Calculated properties

[PBE] IrPa₂Sb₄ (P4̄m2, tetragonal): cell volume per atom = 25.5 Å³ per atom
[r²SCAN+rVV10] Cl₂Co (Pbca, orthorhombic): cell volume per atom = 17.3 Å³ per atom [lab value: Cl2Co (R-3m): volume = 21.09 Å³/atom (diffraction)]
[r2SCAN] LiAlSiO4 (Pna21): cell volume per atom = 15.3 Å³ per atom [lab value: LiAlSiO4 (Pc): volume = 11.67 Å³/atom (diffraction)]
[r2SCAN] B2 NbRu (Pm3̄m, cubic): cell volume per atom = 15.8 Å³ per atom [lab value: volume = 16.14 Å³/atom (diffraction)]